Calculated properties

Q: What does GGA-PBEsol give for TaW₃Mo₄ (space group Pmmm)?
A: The incompressibility is 289 GPa.

Q: What does MACE-MPA-0 (machine-learned potential) give for NbV2C2 (space group R-3m)?
A: The incompressibility is 230 GPa.

Q: What does MACE-MPA-0 (machine-learned potential) give for VPdGe (space group P-62m) (remark: not the ground state; doubtful: it relaxed to a cell whose proportions differ from the given one's by over 8%)?
A: The incompressibility is 150 GPa.

Task: estimate the GGA-PBEsol result for GaAl₂BN₄ (space group Pm).
Answer: incompressibility 222 GPa

Q: What does PET-OMAD-S (machine-learned potential) give for α-SnS (space group Pnma) (at 4.5 GPa)?
A: The incompressibility is 66 GPa.
In the lab, SnS (Pnma) shows a bulk modulus of 36.6 GPa (synchrotron powder XRD under pressure).

Q: What does r²SCAN give for MgIn2Se4 (space group P-42m)?
A: The incompressibility is 35 GPa.

Q: What does SevenNet-l3i5 (machine-learned potential) give for BaCuAlSi₂ (space group I-4m2)?
A: The incompressibility is 73 GPa.

Q: What does PET-OMat-S (machine-learned potential) give for MgZn3SeTe2S (space group Pm)?
A: The incompressibility is 45 GPa.